Compound & Space group & System & Theory & Remark & Result & experimental value \\
\hline
NiPt & R$\bar{3}$m & - & DFT (PBE) & - & net magnetic moment μ 0.51 Bohr magnetons per atom & NiPt (disordered, Fm-3m): saturation moment per atom = 0.25 μB (disordered, vibrating sample magnetometer) \\
FeSi-type RuSi & P2$_1$3 & biaxial ε$_∥$ = -1.5%, (001) plane & DFT (PBE) & doubtful: the gap is so narrow that the bands may be crossed or inverted & theoretical min. direct gap 0.292 eV & unstrained RuSi (P213): band gap = 0.26 eV (electrical transport) \\
LaCoO$_3$ & R$\bar{3}$c & - & DFT (r2SCAN) & - & density of states N(E) averaged over approximately E$_F$ ± 0.2 eV 0.151 states/eV per atom; DOS spin polarization near E$_F$ 34.83 %; largest on-site spin moment 1.778 Bohr magnetons & - \\
CaGa2S4 & Cccm & +1.5% uniaxial strain along [100], other dimensions held & DFT (PBEsol) & - & mean distance to the closest neighbouring atom 2.377 angstrom; shortest Ca–neighbor distance in the first coordination shell 2.959 angstrom; maximum distance from Ca to its first-shell neighbors 3.021 angstrom & - \\
HfGe$_2$Si$_3$N$_8$ & C2 & biaxial ε$_∥$ = -3%, (001) plane & DFT (r2SCAN) & - & maximum distance from Si to its first-shell neighbors 1.792 angstrom; lattice strain perpendicular to the (001) planes 1.468 % & - \\
Ta$_2$Ru$_2$Ni$_3$Si$_8$ & R3m & biaxial ε$_∥$ = +1.5%, (0001) plane & DFT (PBEsol) & - & lattice strain perpendicular to the (0001) planes -1.629 % & - \\
RhAgCuIn & Pmmm & - & DFT (PBEsol) & - & atomic volume 15.3 Å3/atom & - \\
SnCu$_3$O$_4$ & P2/m & under 1.5 GPa & DFT (r2SCAN) & - & largest on-site spin moment 0.620 Bohr magnetons & - \\